2H-tantalum disulfide in P6_3/mmc by optB88-vdW => DOS near EF (about ±0.2 eV) 0.763 states/eV per atom
Ba1 Cu2 Ga1 in R-3m by r²SCAN+D3(BJ) => DOS near EF (about ±0.2 eV) 0.470 states/eV per atom, mean magnitude of the group velocity on the Fermi surface 6.121 10⁵ m/s
Mo2 S2 Se1 Te1 in P3m1, As-on-Se substitution, 1/4 substitution by PBE+D3(BJ) => substitution energy E_sub 1.41 eV
S3 Se1 Zn4 in P-43m, Mg-on-Zn substitution, 1/16 substitution by MACE-MPA-0 (machine-learned potential) => substitution energy E_sub -1.08 eV
indium arsenide (InAs) in R-3m, Sn-on-In substitution, biaxial ε∥ = +0.8% on (111), 12.5% Sn by PBEsol => unit-cell edge length a 4.030 Å, c-axis lattice parameter 9.724 Å, mean dopant-site bond length (CN = 6) 2.835 Å, volumetric strain based on volume per atom 0.183 %
GaAlP2 in R3m, neutral Li interstitial, 32-atom cell, from the pure elements by r2SCAN => energy of formation 0.58 eV
CuPt-ordered InGaSb2 (11-20) surface in R3m, thickness t = 6.7 Å by PBEsol (remark: doubtful) => DOS near EF (about ±0.2 eV) 0.073 states/eV per atom
zinc selenide (ZnSe) by RPBE => calculated maximum gap around the Fermi energy 1.789 eV, calculated ε(lowest unoccupied) − ε(highest occupied) 1.789 eV [lab value: band gap = 2.7 eV (bulk)]
Nb1 S1 Se3 W1 in Cm by PBE+D3(BJ) => average spacing between neighboring layers 6.157 Å
S1 Se1 Sn1 in I4_1md, neutral H at an interstitial site, 24 atoms per supercell, pure elements as reference by r²SCAN+D3(BJ) (remark: doubtful: it includes the strain energy of another functional's geometry) => energy of formation 0.57 eV
C4 Nb1 Ti3 in Pmmm, B-on-C substitution (site 2 of 3), 25% B doping by PBE => DOS near EF (about ±0.4 eV) 0.185 states/eV per atom
BaCa2As2 in Cmc21, (100) surface, 4.6 Å film by WC (remark: doubtful: it includes the strain energy of another functional's geometry) => surface energy σ 0.70 J/m2
Pb1 S1 Sn1 Te1 (11-20) surface in R3m, thickness t = 6.5 Å by HSE06 => calculated smallest valence-to-conduction band gap at the same k-point 0.852 eV
Sn3Si in P-4m2 by PBEsol (remark: doubtful: the cell and its end members may not have kept one structure) => ΔE_mix vs. I41/amd Sn and I41/amd Si 148.3 meV atom⁻¹
Mo2As2O in R-3m, (0001) surface, 6.3 Å film by r2SCAN (remark: doubtful: it includes the strain energy of another functional's geometry) => surface energy σ 0.71 J/m2
NbMoAs4 in C2/m, (100) surface, 12.6 Å film by PBEsol (remark: doubtful: it includes the strain energy of another functional's geometry) => surface energy σ 0.50 J/m2
fluorite-type cobalt disilicide (111) surface, thickness t = 12.4 Å by PBE => vacuum work function 5.00 eV [lab value: CoSi2 (Fm-3m): work function = 4.4 eV]
InGaPSb in Pm, Pb substituting for In (site 1 of 2), 1 in 8 by PBE (remark: doubtful: it includes the strain energy of another functional's geometry) => substitution energy E_sub 0.84 eV
La4 Pb3 in I-43d by WC => volume 33.6 A^3/atom [lab value: volume = 33.81 Å³/atom (diffraction)]
Nb2 O8 Ru1 W1 in P-1 by rSCAN => DOS near EF (about ±0.4 eV) 0.631 states/eV per atom
Bi2 Ge1 Te4 in R-3m by r²SCAN+rVV10 => calculated VBM–CBM gap 0.73 eV [lab value: band gap = 0.2 eV]
Co1 Ni1 Si4 (11-20) surface in R-3m, thickness t = 3.8 Å by PBEsol => surface energy σ 1.73 J/m2
Ag3 In2 Sn1 in P4/mmm, Li-on-Ag substitution (next to 4 Ag and 8 In), 8.33% Li doping by PBEsol => DOS near EF (about ±0.4 eV) 0.344 states/eV per atom
NiAs-type SnCu by PET-OMAD-S (machine-learned potential) => volume 18.2 A^3/atom [lab value: volume = 19.33 Å³/atom (diffraction)]